Simulation summary

Within PBEsol, Ni₂SiO₄ [Fd-3m] (+2% (001) biaxial strain) (remark: doubtful) is found to have an effective mass of electrons of 1.02 m₀.

Cd₆Zn₄SeSTe₈ [P1] was studied in MACE-MPA-0 (machine-learned potential), where its average volume per atom equals 32.0 Å³ per atom.

Within WC, Al₅Co₃Ti [Imm2] (remark: doubtful: it includes the strain energy of another functional's geometry) is found to have a heat of formation of -0.26 eV/atom.

Within rVV10, ZnPt₂Ge₂ [P-3m1] (P = 6 GPa) is found to have an average DOS within approximately ±0.2 eV of the Fermi level of 0.417 states/eV per atom.

YO [Fm-3m] was studied in HSE06, where its average volume per atom equals 13.6 Å³ per atom.

AlB2-type MgB2 [P6/mmm] was studied in HSE06, where its calculated Eg equals 0.00 eV. In the lab, it shows a band gap of 0 eV (a metal, no gap).

Within HSE06, InCuGe₂O₆ [R3] (in the unit cell of CuInSn₂O₆) is found to have a calculated Eg of 0.00 eV.

Within r2SCAN+SOC, Ti3V2N4 [C2/m] (at 4 GPa) is found to have an average volume per atom of 9.8 Å³ per atom.

BiGaInCoLa [P1] was studied in PET-OMat-S (machine-learned potential), where its modulus of rigidity (Hill average) equals 17.92 GPa, its E_Hill equals 48.15 GPa, its Γ-point frequency of the computational cell's topmost phonon branch equals 290.9 1/cm, its energy per atom referenced to the Pmmm atomic arrangement equals 62.38 meV per atom, its Poisson's ratio (Voigt–Reuss–Hill average) equals 0.344 and its polycrystalline P-wave velocity equals 3.105 km/s.

Within HSE06, AlIn₄P₃Sb₂ [I-4m2] is found to have a calculated minimum direct band gap of 0.927 eV.

Within HSE06+D3, GeH₃Cl [Cmc2₁] (+1% (001) biaxial strain) is found to have an a-axis lattice constant of 7.304 Å, a cell length b of 5.652 Å, a c of 8.341 Å, a theoretical density of 2.143 g/cm3, a mean distance to the closest neighbouring atom of 1.652 Å and a minimum distance from H to its nearest neighbors of 1.515 Å.

Within HSE06, VInO₄ [I4₁/a] (strained +3% in shear between [100] and [001]) (remark: doubtful) is found to have a hole effective mass mh* harmonically averaged over directions of 1.762 m₀.

GaN [P4₂/mnm] was studied in PBEsol, where its C13 equals 116.0 GPa, its C33 equals 368.9 GPa, its C44 equals 85.69 GPa, its Poisson's ratio (Voigt–Reuss–Hill average) equals 0.284, its HV (empirical estimate) equals 13.35 GPa and its polycrystalline P-wave velocity equals 7.088 km/s. In the lab, GaN (P63mc) shows a Poisson's ratio of 0.255 (isotropic average of measured elastic constants). In the lab, GaN (wurtzite, P63mc) shows a nanoindentation hardness of 15.5 GPa (300 K) and a longitudinal speed of sound of 8 km/s.

Ag₃Cd [C2/m] was studied in PBEsol, where its heat of formation equals -0.05 eV/atom.

Within evGW0@r2SCAN, LaSF [P4/nmm] is found to have a strong-absorption onset (α = 10 μm⁻¹) of 4.682 eV, a reflectance at 589 nm of 16.02 %, a n(589 nm) of 2.335, an extinction coefficient at 589 nm of 0.000, a n(193 nm) of 2.757 and an extinction coefficient at 193 nm of 1.199. Measurements on LaSF (P4/nmm) find a refractive index of 2.06 (at 589 nm, middle principal value).

Within PBEsol, MnSiN2 [R-3m] (remark: not the ground state) is found to have an average DOS within approximately ±0.4 eV of the Fermi level of 0.530 states/eV per atom and a largest on-site spin moment of 2.398 μB.